Simulation summary

| compound | symmetry | case | observed | method | remark | result |
|---|---|---|---|---|---|---|
| Ir2Pb | Pnma | - | - | r2SCAN meta-GGA | - | density of states within about 0.4 eV of the Fermi energy 0.629 states/eV per atom; shear modulus (VRH average) 49.00 GPa; Hill Young's modulus E$_{H}$ 134.3 GPa; VRH Poisson's ratio 0.370; longitudinal sound velocity v$_{l}$ (polycrystalline) 3.535 km/s; transverse sound velocity v$_{t}$ of the polycrystalline aggregate 1.606 km/s |
| Ni6AlGaSi4 | P6/mmm | - | - | DFT-LDA | - | density of states within about 0.4 eV of the Fermi energy 0.360 states/eV per atom |
| CrZn$_{2}$S$_{4}$ | No. 42 | - | - | BEEF-vdW | - | calculated band-gap energy 0.70 eV |
| Al$_{2}$Mn$_{3}$PdZr$_{2}$ | No. 156 | (10$\bar{1}$0) in-plane biaxial strain of -1.6% | - | r2SCAN meta-GGA | - | density of states within about 0.2 eV of the Fermi energy 0.470 states/eV per atom; spin polarisation near the Fermi level -26.86 %; largest local magnetic moment (spin contribution) 3.851 μB |
| SnCoIrSc | No. 216 | - | - | PBEsol+SOC | - | density of states within about 0.2 eV of the Fermi energy 0.342 states/eV per atom; largest local magnetic moment (spin contribution) 1.013 μB; largest orbital moment magnitude on any atom 0.023 μB |
| GaCe | No. 63 | (001) in-plane biaxial strain of +1% | - | DFT (PBEsol) | - | magnetic moment per atom 0.45 μB/atom |
| C5H5ClIAs | P21/m | - | - | r2SCAN+D3(BJ) | - | average distance from the As site to its first coordination shell 1.846 Å |
| V5Ru2Fe | I4/mmm | -2% uniaxial strain along [001] | - | r2SCAN meta-GGA | - | lattice constant a 4.179 Å; length of lattice vector c 11.59 Å; calculated density 8.412 g/cm^3; mean distance to the closest neighbouring atom 2.522 Å; minimum first-shell distance around V 2.510 Å; longest V bond length in the first coordination shell 3.014 Å |
| As2Se3 | P-3m1 | - | As2Se3 (P21/c): formation enthalpy -85.9 kJ/mol (at 298 K, by fluorine combustion calorimetry) | MACE-MPA-0+D3(BJ) (machine-learned potential) | - | ΔH$_{f}$ -0.15 eV per atom |
| TiHfPb$_{2}$O$_{6}$ | No. 123 | - | - | TASK | - | calculated band-gap energy 2.62 eV |
| MnMgO$_{3}$ | No. 63 | - | MnMgO3 (R-3): ordered moment 2.527 μB (for Mn, 3 K, powder neutron diffraction) | HSE06 hybrid DFT | not the ground state | largest local magnetic moment (spin contribution) 2.704 μB |
| Cd$_{2}$OSe | No. 129 | in the Ca$_{2}$OSe lattice | - | r2SCAN meta-GGA | - | calculated band-gap energy 0.00 eV |
| AgCu7 | R-3m | - | - | SevenNet-l3i5 (machine-learned potential) | - | volume per atom 12.7 Å^3/atom |
| Y2Ga4ScAlN8 | Amm2 | -3% uniaxial strain along [001], other dimensions held | - | r2SCAN meta-GGA | - | strong-absorption onset (α = 10 μm⁻¹) 3.578 eV; 589 nm reflectivity 20.13 %; refractive index at 589 nm 2.628; absorption index k at 589 nm 0.000; refractive index at 193 nm 2.373; absorption index k at 193 nm 1.783 |
| carbon dioxide phase III | - | - | - | r2SCAN meta-GGA | - | directionally averaged hole effective mass (harmonic mean) 3.167 mₑ |
| CdCu$_{2}$SiO$_{2}$Te$_{2}$ | No. 5 | - | - | HSE12 | - | strong-absorption onset (α = 10 μm⁻¹) 3.060 eV; 589 nm reflectivity 24.38 %; refractive index at 589 nm 2.948; absorption index k at 589 nm 0.084; refractive index at 193 nm 2.142; absorption index k at 193 nm 1.838 |